Lattice constant c: calculated and measured

EuCo2Si2 (I4/mmm)
- expt.: 9.825 Å (30 K, synchrotron powder diffraction)
- calculated, PBEsol: 9.911 Å
- calculated, PBE: 10.04 Å

YNi2Ge2 (I4/mmm)
- expt.: 9.776 Å (ThCr2Si2 type)
- expt.: 9.763 Å (CeAl2Ga2 type)
- calculated, PBE: 9.817 Å
- calculated, PBEsol: 9.686 Å
- calculated, r²SCAN: 9.737 Å

LaRh3B2 (P6/mmm)
- expt.: 3.137 Å (CeCo3B2 type)
- expt.: 3.136 Å (hexagonal kagome-layered structure, powder X-ray diffraction refinement)
- expt.: 3.139 Å (hexagonal kagome-layered structure, powder X-ray diffraction refinement)
- calculated, PBEsol: 3.124 Å
- calculated, r²SCAN: 3.141 Å

Na2BaFeV2O8 (P-3m1)
- expt.: 7.103 Å (293 K, diffraction)
- calculated, r²SCAN: 7.002 Å

ZrCuSn2 (P4/nmm)
- expt.: 9.225 Å
- calculated, PBEsol: 9.148 Å

Na3SmBr6 (R-3)
- expt.: 19.989 Å (single crystal, single-crystal XRD)
- calculated, PBEsol: 20.22 Å

3R-TaSe2 (R3m)
- expt.: 19.1 Å (3R)
- expt.: 19.21 Å (3R)
- expt.: 19.121 Å (3-layer polytype, 3 K, neutron powder diffraction)
- expt.: 19.177 Å (3R)
- calculated, r²SCAN+D3(BJ): 19.3 Å
- calculated, PBE+D3(BJ): 18.81 Å

ReCl3 (R-3m)
- expt.: 20.36 Å (diffraction)
- calculated, r²SCAN: 21.79 Å
- calculated, r²SCAN0: 21.91 Å
- calculated, HSE06+D3: 19.93 Å
- calculated, LDA: 20.38 Å
- calculated, PBE+D3: 20.53 Å